Simulation summary

ordered Rb1.5Li0.5BeF4 (space group P-3m1); r²SCAN; volume: 14.2 Å³ per atom
YCa4SbAs2 (space group I4/mcm); GGA-PBE; volume: 27.8 Å³ per atom
YLiSb (space group P6_3/mmc); r²SCAN; volume: 22.5 Å³ per atom
CeIr4B4 (space group P42/n); r²SCAN; volume: 13.0 Å³ per atom
Ti2CO (space group P6_3/mmc); r²SCAN; volume: 10.1 Å³ per atom
CsAlAsBr7 (space group P3m1); r2SCAN+rVV10; volume: 34.4 Å³ per atom
LuBN2 (space group I-42d); r²SCAN; volume: 9.3 Å³ per atom
InPt2Sc2 (space group P4/mbm); r²SCAN; volume: 19.0 Å³ per atom
Be2NaNF2 (space group P-3m1); r2SCAN+rVV10; volume: 8.6 Å³ per atom
MnZnS2 (space group P3m1); r²SCAN; volume: 20.5 Å³ per atom
MnCa2SbO6 (space group P-1); r2SCAN+U; volume: 11.7 Å³ per atom
lead zinc tungstate (space group C2); r²SCAN; volume: 13.9 Å³ per atom
AlSr2SbO6 (space group R-3); r²SCAN; volume: 11.7 Å³ per atom
UPS (space group I4/mmm); r2SCAN+rVV10; volume: 19.7 Å³ per atom; vs measured: UPS (P4/nmm): volume = 19.34 Å³/atom (diffraction)
AuBiBaO2 (space group Cmcm); r2SCAN+rVV10; volume: 22.0 Å³ per atom
CsNaCdTe2 (space group Cmme); HSEsol; volume: 36.6 Å³ per atom